Calculated properties

crystal & space group & case & method & remark & average volume per atom [Å3/atom] & lab value \\
\hline
tetragonal NaCrN2 & I-42d & (001) biaxial strain, ε = +1.6% & SevenNet-l3i5 (machine-learned potential) & - & 14 & - \\
monoclinic Al2Cu & C2/m & - & EAM (force field) & doubtful: it relaxed to a cell whose proportions differ from the given one's by over 8% & 15 & Al2Cu (I4/mcm): volume 14.96 Å³/atom (diffraction) \\
trigonal Fe2Ni & P-3m1 & (0001) biaxial strain, ε = -2.4% & EAM (force field) & - & 11 & - \\
monoclinic In4Al2N3As3 & Cm & - & SevenNet-l3i5 (machine-learned potential) & - & 20 & - \\
orthorhombic WMo3S8 & Pmm2 & (010) biaxial strain, ε = -0.75% & GFN1-xTB (tight binding) & doubtful: it relaxed to a cell whose proportions differ from the given one's by over 8% & 17 & - \\
orthorhombic TiWO5 & Amm2 & uniaxial strain ∥ [001]: +1.5% & GGA-PBE & - & 13 & - \\
tetragonal ZrTa2RuCo & P4/mmm & - & GGA-PBE & - & 17 & - \\
Cs2NaBiI6 & Fm-3m & - & r2SCAN meta-GGA & - & 47 & - \\
wurtzite cadmium selenide & P63mc & uniaxial strain ∥ [0001]: +2% & GGA-PBEsol & - & 28 & unstrained CdSe (P63mc): volume 28.05 Å³/atom (diffraction) \\
ZrTi3O8 & Cm & -1.5% biaxial strain in the (010) plane & rigid-ion Morse (force field) & - & 12 & - \\
tetragonal GeBi2Se2Te2 & I-4m2 & under an applied pressure of 8 GPa & r2SCAN meta-GGA & - & 27 & - \\
monoclinic GeSi2N4 & P21/m & (001) biaxial strain, ε = -1.5% & GGA-PBEsol & - & 11 & - \\